{"formula": "orthorhombic PdSe₂", "xc": "r2SCAN meta-GGA", "net magnetization [μB/atom]": 0.00}
{"formula": "RhNbO₄", "sg": "C2/m", "xc": "r2SCAN meta-GGA", "volume [Å³ per atom]": 13.0}
{"formula": "MoN₂", "sg": "P-6m2", "case": "(10-12) surface plane", "xc": "r2SCAN meta-GGA", "remark": "may be polar", "surface energy [J m-2]": 2.49}
{"formula": "Mg₂HgTe₃", "sg": "Cc", "xc": "r2SCAN+rVV10", "lattice contribution to the thermal conductivity at room temperature, maximized over direction (Boltzmann equation, r2SCAN functional) [W/m·K]": 1.27}
{"formula": "Ba2GeS4", "sg": "Pnma", "xc": "r2SCAN meta-GGA", "volume [Å³ per atom]": 27.5, "experimental value": "volume = 26.92 Å³/atom (diffraction)"}
{"formula": "Zn₂TeSe", "sg": "R3m", "case": "(01-18) surface plane", "xc": "r2SCAN+rVV10", "surface energy [J m-2]": 0.46}
{"formula": "Cs₂Mg₅Ga₃", "sg": "I4/mmm", "xc": "r2SCAN meta-GGA", "volume [Å³ per atom]": 29.3}
{"formula": "Ga₄GeSb₂Te", "sg": "I-42m", "xc": "r2SCAN meta-GGA", "remark": "without LO-TO splitting", "highest phonon wavenumber at q = 0 (without LO–TO splitting) [1/cm]": 271}